Simulation summary

formula  space group  system  method  remark  result  observed
tetragonal Ga3In5N8  No. 81  (001) plane strained biaxially by +0.5%  GGA-PBE  -  volume 14.4 Å³ per atom  -
tetragonal Pb3Sn2Se4Te  No. 107  -  PET-MAD-S 1.6 (machine-learned potential)  -  formation energy -0.52 eV per atom  -
cubic silica  No. 227  uniaxial [001] strain of -2.4%  B3LYP  -  calculated smallest direct gap 7.297 eV  unstrained SiO2 (P42/mnm): optical gap = 8.75 eV (single crystal, 290 K, optical absorption threshold)
rhombohedral AlGaO3  No. 146  -  GGA-PBE  -  lattice constant a 4.956 Å; lattice constant c 14.01 Å; density 4.839 g/cm³; mean distance to the nearest neighbour 1.896 Å  -
hexagonal Re3VZrHf  No. 186  (0001) plane strained biaxially by +3%  GGA-PBE  -  volume 17.7 Å³ per atom  -
SnSSe  -  sheet, +1.2% biaxial strain in its plane  HSE  -  calculated smallest direct gap 2.212 eV  -
hexagonal CoPtSi  No. 194  -  GGA-PBEsol  -  density of states within about 0.2 eV of the Fermi level 0.565 states/eV per atom  -
monoclinic In2Cu  No. 12  -  GGA-PBE  -  volume 21.5 Å³ per atom  -
orthorhombic Cr2WB3  No. 38  (001) plane strained biaxially by -1%  PET-OMat-S (machine-learned potential)  -  volume 9.0 Å³ per atom  -
rhombohedral Al10CoMo  No. 148  (0001) plane strained biaxially by +0.8%  PET-OMat-S (machine-learned potential)  -  energy relative to the unstrained cell 1.131 meV/atom; mean in-plane stress, positive in tension 1.454 GPa  -
tetragonal Al2NP  No. 115  -  GGA-PBEsol  -  electron effective mass 0.33 electron masses  -
orthorhombic Sn3SiO8  No. 47  Pmmm site ordering, fraction of unlike pairs = 0%  rigid-ion Morse (force field)  -  energy relative to the Immm order 20.18 meV/atom  -
tetragonal Zn2Sn2Se3Te  No. 123  -  DFT-LDA  -  volume 22.9 Å³ per atom  -
Al3InN4  Pm-3m  at 3 GPa  GGA-PBE  doubtful  hole mass (harmonic mean over directions) 0.414 m_e  -
Al3GaN4  Pm-3m  at 16 GPa  GW (G0W0@PBE)  -  calculated smallest direct gap 4.068 eV  Al0.75Ga0.25N (alloy, wurtzite, P63mc): band gap = 5.25 eV (film, 300 K, deep-UV photoluminescence)
monoclinic Nb2NAsO  No. 10  pressure: 2 GPa  GGA-PBEsol  -  lattice constant a 5.271 Å; lattice constant b 2.862 Å; lattice constant c 6.396 Å; density 5.441 g/cm³; mean distance to the nearest neighbour 2.173 Å; shortest distance from N to its first shell of neighbours 2.038 Å  -
orthorhombic Ag5PS4I2  No. 38  (001) plane strained biaxially by +2%  revPBE+D3(BJ)  -  volume 23.1 Å³ per atom  -
tetragonal OsCaSe3  No. 140  -  MACE-MPA-0 (machine-learned potential)  -  lowest optical phonon at the zone centre (negative if imaginary) -59.81 cm⁻¹  -
BiScSTe2  R3m  -  DFT-LDA  -  volume 27.0 Å³ per atom  -
TaCrN2  P-6m2  on the lattice of TaVN2  GGA-PBEsol  -  magnetic moment 0.19 μB per atom  -
tetragonal MgBa2Cl4I2  No. 139  pressure: 1.5 GPa  GGA-PBEsol  -  calculated band gap 3.40 eV  -
orthorhombic AlCuAgPt  No. 47  -  LDA (VWN)  -  density of states within about 0.2 eV of the Fermi level 0.364 states/eV per atom; mean Fermi velocity 7.242 10⁵ m/s  -
smithsonite (zinc carbonate)  -  +1.5% (0001) biaxial strain, out-of-plane dimension fixed  GLLB-SC  -  electron effective mass 0.70 electron masses  -
rhombohedral sodium niobate  No. 160  (0001) plane strained biaxially by +0.8%  GW (G0W0@PBEsol)  -  calculated band gap 3.93 eV  unstrained NaNbO3 (Pbcm): band gap = 3.28 eV (approximate)